First-principles data

Within PET-OMat-S (machine-learned potential), calcite-type InBO₃ in No. 167 is found to have a stiffness matrix element C44 of 61.62 GPa, a Hill-averaged Poisson ratio of 0.297, a polycrystalline longitudinal sound velocity of 6.767 km s⁻¹, a transverse acoustic velocity vT in polycrystalline form of 3.635 km s⁻¹ and a Debye temperature from elastic constants of 545.1 K.
anatase-type ZrO₂ was studied in rigid-ion Morse (force field), where its stiffness matrix element C44 equals 32.17 GPa.
trigonal B₃NP₂ in No. 156 was studied in PET-MAD-S 1.6 (machine-learned potential), where its stiffness matrix element C44 equals 162.1 GPa, its Hill-averaged Poisson ratio equals 0.209, its HV (empirical estimate) equals 22.14 GPa, its polycrystalline longitudinal sound velocity equals 11.42 km s⁻¹, its transverse acoustic velocity vT in polycrystalline form equals 6.927 km s⁻¹ and its Debye temperature from elastic constants equals 1064 K.
tetragonal RhMoAl₂ in No. 123 was studied in PET-OMat-S (machine-learned potential), where its stiffness matrix element C44 equals 91.42 GPa, its Hill-averaged Poisson ratio equals 0.323, its polycrystalline longitudinal sound velocity equals 6.008 km s⁻¹, its transverse acoustic velocity vT in polycrystalline form equals 3.074 km s⁻¹ and its Debye temperature from elastic constants equals 420.8 K.
Within PBEsol, CsCl-type AgLi in Pm-3m is found to have a stiffness matrix element C44 of 35.93 GPa.
CdZn4S5 in I-4m2 was studied in Stillinger-Weber (force field), where its stiffness matrix element C44 equals 25.36 GPa, its Hill-averaged Poisson ratio equals 0.344, its polycrystalline longitudinal sound velocity equals 5.071 km s⁻¹, its transverse acoustic velocity vT in polycrystalline form equals 2.474 km s⁻¹ and its Debye temperature from elastic constants equals 301.2 K.
Within PET-OMat-S (machine-learned potential), tetragonal In₂Te₅ in No. 87 is found to have a stiffness matrix element C44 of 16.22 GPa, a Hill-averaged Poisson ratio of 0.138, a polycrystalline longitudinal sound velocity of 2.471 km s⁻¹, a transverse acoustic velocity vT in polycrystalline form of 1.601 km s⁻¹ and a Debye temperature from elastic constants of 157.1 K.
Bi5PSe3Te3 in P3m1 was studied in GFN1-xTB (tight binding), where its stiffness matrix element C44 equals 24.69 GPa and its Hill-averaged Poisson ratio equals 0.378.
Au in Fm-3m was studied in LDA, where its stiffness matrix element C44 equals 38.25 GPa, its Hill-averaged Poisson ratio equals 0.438, its polycrystalline longitudinal sound velocity equals 3.417 km s⁻¹, its transverse acoustic velocity vT in polycrystalline form equals 1.137 km s⁻¹ and its Debye temperature from elastic constants equals 151.2 K. In the lab, it shows a C44 of 42 GPa (fcc, 298 K), a Poisson's ratio of 0.42 (fcc, as drawn), a longitudinal speed of sound of 3240 m/s (293 K, hard-drawn), a transverse speed of sound of 1200 m/s, or 1.2 km/s (293 K, hard-drawn) and a Debye temperature of 165 K (compiled low-temperature limit).
Within PET-OMat-S (machine-learned potential), hexagonal NbMoCo₆ in No. 187 is found to have a stiffness matrix element C44 of 102.0 GPa, a Hill-averaged Poisson ratio of 0.282, a polycrystalline longitudinal sound velocity of 6.256 km s⁻¹, a transverse acoustic velocity vT in polycrystalline form of 3.446 km s⁻¹ and a Debye temperature from elastic constants of 502.9 K.
Within PET-OMat-S (machine-learned potential), hexagonal HfMn₅O₆ in No. 174 (remark: not the ground state) is found to have a stiffness matrix element C44 of 24.97 GPa, a Hill-averaged Poisson ratio of 0.376, a polycrystalline longitudinal sound velocity of 5.225 km s⁻¹, a transverse acoustic velocity vT in polycrystalline form of 2.333 km s⁻¹ and a Debye temperature from elastic constants of 337.6 K.
trigonal Cu₂InGaO₄ in No. 164 (fixed Cu₂InAlO₄ cell) was studied in MACE-MPA-0 (machine-learned potential), where its stiffness matrix element C44 equals 16.50 GPa, its Hill-averaged Poisson ratio equals 0.383, its polycrystalline longitudinal sound velocity equals 5.557 km s⁻¹, its transverse acoustic velocity vT in polycrystalline form equals 2.418 km s⁻¹ and its Debye temperature from elastic constants equals 352.6 K.
Within PET-OMat-S (machine-learned potential), tetragonal MnRu₆Al in No. 123 is found to have a stiffness matrix element C44 of 107.3 GPa, a Hill-averaged Poisson ratio of 0.323, a polycrystalline longitudinal sound velocity of 5.808 km s⁻¹, a transverse acoustic velocity vT in polycrystalline form of 2.970 km s⁻¹ and a Debye temperature from elastic constants of 414.9 K.
Sc2Te3 in R-3m was studied in LDA, where its stiffness matrix element C44 equals 20.19 GPa, its Hill-averaged Poisson ratio equals 0.239, its polycrystalline longitudinal sound velocity equals 3.489 km s⁻¹, its transverse acoustic velocity vT in polycrystalline form equals 2.043 km s⁻¹ and its Debye temperature from elastic constants equals 223.7 K.
Within PET-OMat-S (machine-learned potential), rhombohedral CaCdFe₄O₈ in No. 160 is found to have a stiffness matrix element C44 of 40.11 GPa, a Hill-averaged Poisson ratio of 0.341, a polycrystalline longitudinal sound velocity of 6.436 km s⁻¹, a transverse acoustic velocity vT in polycrystalline form of 3.158 km s⁻¹ and a Debye temperature from elastic constants of 456.4 K.
CaInAs in P3m1 was studied in SevenNet-0+D3(BJ) (machine-learned potential), where its stiffness matrix element C44 equals 22.36 GPa.